Calculated properties

| compound | space group | case | method | atomic volume [Å^3/atom] | expt. |
|---|---|---|---|---|---|
| tetragonal ordered Mg$_{0.5}$Hg$_{0.25}$Zn$_{0.25}$S | I-42m | - | r²SCAN+rVV10 | 22.3 | - |
| BaSrGdBiO6 | P-1 | - | r²SCAN | 15.7 | - |
| orthorhombic ZnPdSc | Cmcm | - | r²SCAN | 17.1 | - |
| rhombohedral BiTbTe$_{3}$ | R3m | - | r²SCAN+rVV10 | 34.6 | - |
| orthorhombic Ga$_{2}$Mg$_{3}$Y | Immm | - | r²SCAN | 21.7 | - |
| monoclinic Pt$_{15}$B$_{16}$As | Cm | nonmagnetic calculation | r²SCAN | 11.9 | - |
| monoclinic InRb$_{3}$O$_{3}$ | P2$_{1}$/c | - | r²SCAN | 22.2 | - |
| tetragonal Ni$_{4}$Ca$_{2}$Ge$_{3}$P | P4mm | - | r²SCAN | 15.8 | - |
| tetragonal Sn$_{2}$KBr$_{5}$ | I4/mcm | - | r²SCAN+rVV10 | 30.8 | - |
| tetragonal ordered Hg$_{0.4}$Cd$_{0.4}$Zn$_{0.2}$Se | I-4m2 | - | r²SCAN | 27.8 | - |
| C1b PtMnSb | - | - | r²SCAN | 20.0 | volume 19.81 Å³/atom (diffraction) |
| monoclinic Lu$_{8}$Y$_{7}$MoO$_{32}$ | Cm | - | r²SCAN | 12.4 | - |
| hexagonal Ta$_{3}$TeI$_{7}$ | P6$_{3}$mc | - | HSE06+D3 | 29.8 | - |
| hexagonal Sc$_{2}$O$_{2}$S (scandium oxysulfide) | P6$_{3}$/mmc | - | HSE06 | 13.4 | volume 13.43 Å³/atom (diffraction) |
| monoclinic Ti$_{11}$ZrLa$_{24}$O$_{60}$ | Pm | - | r²SCAN | 15.6 | - |
| monoclinic GaMgAgTe$_{3}$ | Cm | - | r²SCAN | 31.8 | - |